Simulation summary

## Ag2 Br2 I1 Na1 [#156]
DFT (PBEsol) results
mean atomic volume: 25.5 Å³ per atom

## O4 Ti1 W1 [#119], (001) in-plane biaxial strain of +1.5%
PBEsol+U results
calculated energy gap: 0.00 eV

## S2 Sn1 Zn1 [#6]
rVV10 results
polycrystalline shear modulus in the Voigt-Reuss-Hill approximation: 15.27 GPa
E_Hill: 38.31 GPa

## Lu1 Ni3 Sb3 Y2 [#156], uniaxial [112̄0] strain of +1%
DFT (PBE) results
remark: doubtful: the gap is so narrow that the bands may be inverted
hole effective mass (harmonic mean over directions): 0.226 mₑ

## ordered Ta₀.₅Nb₀.₅N [#59], under an applied pressure of 10 GPa
r²SCAN+rVV10 results
calculated energy gap: 0.00 eV

## ordered Ga₀.₂₅Al₀.₇₅N [#12], (001) in-plane biaxial strain of -2%
DFT (PBEsol) results
hole effective mass (harmonic mean over directions): 0.538 mₑ
E_strained − E_unstrained: 10.88 meV/atom
mean in-plane stress (negative in compression): -8.732 GPa

## ruthenium
r2SCAN meta-GGA results
length of lattice vector a: 2.709 Å
c lattice constant: 4.264 Å
ρ: 12.39 g/cm3
⟨dNN⟩: 2.644 Å
measured: a = 2.7, c = 4.27 Å (hcp, 293 K), density = 12.37 g/cm³ (close-packed hexagonal, 298 K)

## Mg2SnGeO6 [R3], at 8 GPa
GW (G0W0@PBE) results
calculated energy gap: 5.76 eV

## S3 Se2 Sn1 Zn4 [#160]
PET-MAD-S 1.6+D3(BJ) (machine-learned potential) results
E_form: -0.79 eV per atom

## AlBNAs [P-6m2], at 0.5 GPa
r²SCAN+D4 results
calculated minimum direct band gap: 0.158 eV

## copper scandium oxide [#186], under an applied pressure of 2.5 GPa
DFT (PBEsol) results
ρ: 5.059 g/cm3
⟨dNN⟩: 2.037 Å
average of the 4 shortest interatomic distances from the Sc site: 2.043 Å

## O6 Si2 Zr1 [#21], under an applied pressure of 3 GPa
rigid-ion Morse (force field) results
mean atomic volume: 17.2 Å³ per atom

## TiW [Cmmm]
PET-MAD-S 1.6 (machine-learned potential) results
mean atomic volume: 16.1 Å³ per atom

## Ba3Si2 [P43212]
r2SCAN meta-GGA results
remark: doubtful
effective mass of electrons: 1.28 mₑ

## As1 Te1 [#225], (111) in-plane biaxial strain of -1%
DFT (PBEsol) results
remark: doubtful
D(E) averaged from about 0.2 eV below to about 0.2 eV above EF: 0.534 states/eV per atom
Fermi velocity averaged over the Fermi surface: 14.79 10⁵ m/s

## C3 Ge5 Si8 [#8], (001) in-plane biaxial strain of -1.2%
GFN1-xTB (tight binding) results
mean atomic volume: 18.2 Å³ per atom

## AuIn2Sn2 [C2/m], +1.5% shear strain between [001] and [010]
DFT (PBE) results
calculated energy gap: 0.00 eV

## Si4 Ta1 Ti2 V1 [#25]
PET-OMAD-S (machine-learned potential) results
remark: doubtful: it relaxed to a cell whose proportions differ from the given one's by over 8%
E_form: -0.47 eV per atom

## ordered Na₀.₅Li₀.₅S [#194]
DFT (PBEsol) results
mean atomic volume: 19.1 Å³ per atom

## trigonal rubidium hexafluorogermanate
RPBE results
effective mass of electrons: 0.70 mₑ

## BiS2 [C2/m], -0.8% uniaxial strain along [100]
SCAN results
calculated energy gap: 1.11 eV
measured: BiS2 (monoclinic high-pressure phase, C2/m): band gap = 1.1 eV (powder, UV-Vis-NIR spectroscopy)

## manganese(II) bromide [#12], +4.5% [010]/[001] shear strain
HSEsol results
remark: doubtful: it includes the strain energy of another functional's geometry
E_strained − E_unstrained: 0.678 meV/atom

## Al5 Co1 Ti1 W1 [#123]
DFT (PBE) results
stiffness matrix element C33: 233.4 GPa
stiffness matrix element C44: 93.39 GPa
ν (Hill average): 0.288

## Hf1 O8 Si1 Ti2 [#25]
MACE-MPA-0 (machine-learned potential) results
E_form: -3.15 eV per atom